{"compound": "hexagonal Zr2AgC", "space_group": "P63/mmc, No. 194", "system": "ε_biax = +0.5% in the (0001) plane", "method": "PBEsol", "V/N [Å3/atom]": 16.9}
{"compound": "rhombohedral InPO3", "space_group": "R3m, No. 160", "method": "rev-vdW-DF2", "V/N [Å3/atom]": 11.9}
{"compound": "monoclinic Ag5CuSn2", "space_group": "Pm, No. 6", "system": "uniaxially strained by -2.4% along [001]", "method": "PET-OMat-S (machine-learned potential)", "V/N [Å3/atom]": 18.7}
{"compound": "alpha-quartz GeO2", "space_group": "P3221, No. 154", "method": "PBE", "V/N [Å3/atom]": 14.4, "measured": "volume = 13.53 Å³/atom (diffraction)"}
{"compound": "B20 NiSi", "space_group": "P213", "method": "vdW-DF-C09", "V/N [Å3/atom]": 11.3, "measured": "NiSi (Pnma): volume = 12.15 Å³/atom (diffraction)"}
{"compound": "tetragonal BaSrIrO4", "space_group": "I4mm, No. 107", "method": "PET-OMAD-S (machine-learned potential)", "V/N [Å3/atom]": 14.3}
{"compound": "orthorhombic Ag2Nb3S6Te", "space_group": "Amm2, No. 38", "system": "ε_biax = +1.5% in the (001) plane", "method": "PET-OMAD-S (machine-learned potential)", "V/N [Å3/atom]": 19.4}
{"compound": "PtBi2", "space_group": "P31m", "system": "+1.2% biaxial strain in the (0001) plane", "method": "PET-MAD-S 1.6 (machine-learned potential)", "V/N [Å3/atom]": 26.8, "measured": "unstrained PtBi2 (Pa-3): volume = 25.09 Å³/atom (diffraction)"}
{"compound": "trigonal HfTiTe4", "space_group": "P-3m1, No. 164", "system": "uniaxially strained by -1% along [11-20]", "method": "PBE+D3(BJ)", "V/N [Å3/atom]": 26.7}
{"compound": "tetragonal Ba4Al2TaNbO12", "space_group": "I4/mmm, No. 139", "method": "r2SCAN+rVV10", "V/N [Å3/atom]": 12.8}
{"compound": "trigonal Ca2AsCl", "space_group": "P3m1, No. 156", "method": "PET-MAD-S 1.6 (machine-learned potential)", "V/N [Å3/atom]": 29.9}
{"compound": "rhombohedral Be2Ir4GaAl", "space_group": "R-3m, No. 166", "system": "ε_biax = +1.6% in the (0001) plane", "method": "r2SCAN", "V/N [Å3/atom]": 12.6}
{"compound": "orthorhombic Ir2RuCuAl8", "space_group": "Cmmm, No. 65", "method": "PBEsol", "V/N [Å3/atom]": 16.6}
{"compound": "tetragonal Ba2ZrTiO6", "space_group": "P4/mmm, No. 123", "system": "uniaxially strained by -1.5% along [110]", "method": "rigid-ion Morse (force field)", "V/N [Å3/atom]": 13.8}
{"compound": "ferroelectric LiNbO3", "space_group": "R3c", "method": "SevenNet-0 (machine-learned potential)", "V/N [Å3/atom]": 11.1, "measured": "volume = 10.55 Å³/atom (diffraction)"}
{"compound": "Bi2O2Se", "space_group": "I4/mmm", "method": "CHGNet 0.3.0 (machine-learned potential)", "V/N [Å3/atom]": 19.2, "measured": "volume = 18.49 Å³/atom (diffraction)"}
{"compound": "SnO2", "space_group": "P63mc", "system": "+4.5% biaxial strain in the (0001) plane", "method": "LDA", "V/N [Å3/atom]": 12.2, "measured": "unstrained SnO2 (P42/mnm): volume = 11.92 Å³/atom (diffraction)"}
{"compound": "rhombohedral PdNi", "space_group": "R-3m, No. 166", "system": "starting from the R-3m structure", "method": "SevenNet-l3i5 (machine-learned potential)", "V/N [Å3/atom]": 13.6}
{"compound": "WMoN2", "space_group": "Pmm2", "system": "+2% biaxial strain in the (001) plane", "method": "PBE", "V/N [Å3/atom]": 10.6}
{"compound": "orthorhombic NbW", "space_group": "Cmmm, No. 65", "system": "under 12 GPa", "method": "PET-MAD-S 1.6 (machine-learned potential)", "V/N [Å3/atom]": 15.9}
{"compound": "TiNbAl6", "space_group": "C2/m", "method": "LDA", "V/N [Å3/atom]": 15.2}
{"compound": "orthorhombic Co2MoGe3", "space_group": "Pmc21, No. 26", "method": "PBE", "V/N [Å3/atom]": 14.2}
{"compound": "CdZnSnO4", "space_group": "Imma", "method": "PBEsol", "V/N [Å3/atom]": 12.7}
{"compound": "tetragonal Li2Fe2PAs", "space_group": "P4mm, No. 99", "system": "uniaxially strained by -2.25% along [001]", "method": "PBEsol", "V/N [Å3/atom]": 13.5}
{"compound": "orthorhombic Sc2InAlN4", "space_group": "Cmmm, No. 65", "system": "uniaxially strained by -2% along [100]", "method": "LAK", "V/N [Å3/atom]": 11.1}
{"compound": "SnGeO4", "space_group": "Pmn21", "system": "+1% uniaxial strain along [100]", "method": "PET-OMAD-S (machine-learned potential)", "V/N [Å3/atom]": 10.8}
{"compound": "trigonal SnNbS4", "space_group": "P3m1, No. 156", "method": "r2SCAN+D3(BJ)", "V/N [Å3/atom]": 21.3}
{"compound": "Sb2S2Te", "space_group": "I4/mmm", "method": "PBEsol", "V/N [Å3/atom]": 24.5}
{"compound": "tetragonal HoV4Si8", "space_group": "I4/mmm, No. 139", "method": "PBE", "V/N [Å3/atom]": 14.3}
{"compound": "HgAsNI2", "space_group": "Amm2", "method": "rev-vdW-DF2", "V/N [Å3/atom]": 32.0}
{"compound": "tetragonal Sr2MgWO6", "system": "under 20 GPa", "method": "PBE", "V/N [Å3/atom]": 11.3}
{"compound": "monoclinic Pt2CoVSi4", "space_group": "Pm, No. 6", "method": "PET-OMat-S (machine-learned potential)", "V/N [Å3/atom]": 14.2}